Compound & Symmetry & Case & experiment & Theory & Result \\
\hline
ordered Si₀.₅Ge₀.₂₅Sn₀.₂₅ & R3m, #160 & (0001) biaxial strain, ε = +1.6% & - & HSE06 & calculated smallest direct gap 0.387 eV \\
Mg₈Cu₂AlZn & P422, #89 & +1% uniaxial strain parallel to [001] & - & r²SCAN+D3(BJ) & volume 18.5 Å³/atom \\
ordered W₀.₅Mo₀.₅Rh₃ & P6̄m2, #187 & - & - & MACE-MPA-0 (machine-learned potential) & volume 14.3 Å³/atom \\
CaCu₄In & F4̄3m, #216 & - & - & PBEsol & energy of formation -0.18 eV/atom \\
SrB2C2 & P4/mbm & - & - & MACE-MPA-0 (machine-learned potential) & lowest optical phonon at the zone centre (negative if imaginary) 118.9 cm⁻¹ \\
AlB2-type TaB₂ & P6/mmm, #191 & - & - & r2SCAN & density of states within about 0.2 eV of the Fermi level 0.337 states/eV per atom; mean Fermi velocity 8.952 10⁵ m/s \\
Nb3Rh & Pm-3n & - & volume = 16.73 Å³/atom (diffraction) & PBEsol & volume 16.6 Å³/atom \\
FeTaF₆ & Fm3̄m, #225 & +1% uniaxial strain parallel to [001] & - & CHGNet 0.3.0 (machine-learned potential) & volume 17.2 Å³/atom \\
Au & I4/mmm & - & Au (Fm-3m): volume = 16.96 Å³/atom (diffraction) & SevenNet-0 (machine-learned potential) & volume 18.4 Å³/atom \\
La₇GaO₁₂ & P1, #1 & - & - & PBEsol & shear modulus (Hill average) 39.84 GPa; Young's modulus (Hill average) 106.0 GPa; highest zone-centre vibration of the computed cell 572.4 cm⁻¹; Poisson's ratio (Hill average) 0.330; longitudinal speed of sound in a polycrystal 4.911 km/s; transverse speed of sound in a polycrystal 2.473 km/s \\
CuBO₂ & C2/m, #12 & - & - & r2SCAN & volume 10.8 Å³/atom \\
MgHg₂Zn₅Se₈ & P3m1, #156 & - & - & HSE06 & calculated smallest direct gap 1.105 eV \\
In₂Al₃GaAs₄P₂ & Cm, #8 & external pressure of 3 GPa & - & PET-OMat-S+D3(BJ) (machine-learned potential) & volume 22.7 Å³/atom \\
RhSn2 & Fm-3m & - & - & WC & density of states within about 0.2 eV of the Fermi level 0.393 states/eV per atom; mean Fermi velocity 8.304 10⁵ m/s \\
AlAsSnSe & P3m1, #156 & - & - & optB88-vdW & hole mass (harmonic mean over directions) 0.218 m_e; shear modulus (Hill average) 18.17 GPa; Young's modulus (Hill average) 45.26 GPa; elastic constant C11 86.79 GPa; elastic constant C12 21.11 GPa \\
CaAgI2Br & C2 & - & - & PBEsol & volume 32.2 Å³/atom \\
D019 Ni₃Sn & - & (101̄0) biaxial strain, ε = +0.8% & unstrained Ni3Sn (P63/mmc): volume = 12.89 Å³/atom (diffraction) & r²SCAN+rVV10 & volume 12.5 Å³/atom \\
KLuO₂ & P6₃/mmc, #194 & - & - & PBEsol & long-wavelength refractive index (mean over directions) 1.936; birefringence (extraordinary less ordinary index) -0.158 \\
YCuZn₄ & R3m, #160 & - & - & r2SCAN & energy of formation -0.18 eV/atom \\
CsClF₆ & R3̄, #148 & - & - & PBE0-1/3 & calculated band gap 6.26 eV \\
Ag₃TaSe₂Te₂ & Cmm2, #35 & - & - & r2SCAN & hole mass (harmonic mean over directions) 0.518 m_e; shear modulus (Hill average) 10.31 GPa; Young's modulus (Hill average) 26.64 GPa; Poisson's ratio (Hill average) 0.291; longitudinal speed of sound in a polycrystal 2.413 km/s \\
PbTe₂ & I4/mcm, #140 & - & - & AM05 & volume 32.4 Å³/atom \\
Mg2AgGaTe4 & I-42m & - & - & r2SCAN & bulk modulus 41 GPa \\
Sc₂MoAl₃ & R3̄m, #166 & - & - & PET-OMat-S (machine-learned potential) & bulk modulus 101 GPa \\